DFT results

Crystal; Space group; System; Theory; Remark; Result; experiment
Be1 Os2 Si1 U1; P4/nmm; -; r²SCAN; -; "density 14.02 g/cm³; cohesive energy 6.45 eV/atom; states at Fermi level 0.726 per eV per atom"; -
PaPtZn; P63/mmc; -; r²SCAN; -; volume 19.0 Å³ per atom; -
cubic perovskite cesium calcium fluoride; -; -; HSE06; -; calculated band gap 9.35 eV; -
LiVN2; Pna21; -; HSE06; -; calculated least direct gap 2.68 eV; -
H6 In1 Rb3; P21/c; -; r²SCAN; -; energy of formation -0.15 eV per atom; -
B2 Be7 Ni1; I4/mmm; spin polarisation off; r²SCAN; -; calculated band gap 0.00 eV; -
AlO(OH) (aluminum oxyhydroxide); Cmc21; -; r2SCAN+D4; -; net moment 0.00 μB per atom; -
Cs7 F11 Mn2; I4/mmm; -; r2SCAN+U; -; net moment 0.00 μB per atom; -
Nb2Se; P4/nmm; -; vdW-DF-cx; -; net moment 0.00 μB per atom; -
Be1 Hf1; Pm-3m; -; r²SCAN; -; "shear modulus 75 GPa; Young's modulus 188 GPa"; -
Cs2 Cu1 F6; I4/mmm; -; r²SCAN; -; "energy to give off F2 0.91 eV per molecule; mass that the first step gives off as F2 4.3 %"; -
Ce1 Ga2 Rh2; P4/nmm; -; PBE; -; energy of formation -0.76 eV per atom; -
C4 Sc2 Ti1 V1; Pmmn; -; r²SCAN; -; volume 10.9 Å³ per atom; -
CsNaNi2F6; Amm2; -; HSE06; -; calculated least direct gap 6.18 eV; -
RbAu; Pm-3m; -; HSEsol; -; net moment 0.00 μB per atom; -
Ba1 Gd1 I1 Te2; Pnma; -; r2SCAN+rVV10; -; calculated band gap 1.64 eV; -
Cr2 Se6 V3; R3; -; r²SCAN; -; energy of formation -0.94 eV per atom; -
BeAl2VO6; Pna21; -; r2SCAN+U; the magnetic order is undecided; "largest atomic moment 0.77 μB; magnetisation 0.13 T; lead of parallel spins over the best other order 0.0 meV per magnetic atom"; -
Cr1 N3 Sr3; P63/m; -; r²SCAN; -; volume 19.5 Å³ per atom; -
Gd2 Ge2 In1; P4/mbm; -; r²SCAN; -; net moment 0.00 μB per atom; -
B2 Fe1 Rh5 Ti2; P4/mbm; compare: mixture; LDA against the same mixture; -; energy in LDA above the mixture of its competing phases 69 meV per atom; -
tetragonal spinel copper chromite; -; -; r2SCAN+rVV10; -; volume 9.9 Å³ per atom; volume = 10.10 Å³/atom (293 K, diffraction)
EuBr2 (europium(II) bromide); Fm-3m; -; r2SCAN+rVV10; -; "largest atomic moment 6.93 μB; magnetisation 0.84 T; lead of parallel spins over the best other order 2 meV per magnetic atom"; -
As1 Mn1 Tl1; P4/nmm; -; PBE; -; net moment 0.00 μB per atom; -
NaBa3NbO6; R-3c; -; r2SCANh; -; volume 16.5 Å³ per atom; -
LiInMo2O8 (lithium indium molybdate); C2/c; -; r2SCANh; -; calculated band gap 4.16 eV; -
Rb2LiIrBr6; Fm-3m; -; r2SCAN+rVV10; -; calculated band gap 1.38 eV; -
Br1 I1 O1 Pb2; Cmme; -; r2SCAN+rVV10; -; energy of formation -1.04 eV per atom; -
Cr1 O6 Pt2; P21/c; -; a learned potential, on a structure that the potential relaxed and DFT didn't; -; "volume by a learned potential, on a structure that it relaxed and DFT didn't 10.15 Å³ per atom; formation energy by a learned potential, on a structure that it relaxed and DFT didn't -1.063 eV per atom; energy above rivals by a learned potential, on a structure that it relaxed and DFT didn't 2 meV per atom"; -
B1 Be2 Br1 O3; C2; -; r2SCAN+rVV10; -; volume 13.3 Å³ per atom; -
Cs2HgAuF6; I4/mmm; -; r²SCAN; -; volume 19.9 Å³ per atom; -
Mo3P (trimolybdenum phosphide); I-42m; -; r²SCAN; -; energy of formation -0.36 eV per atom; -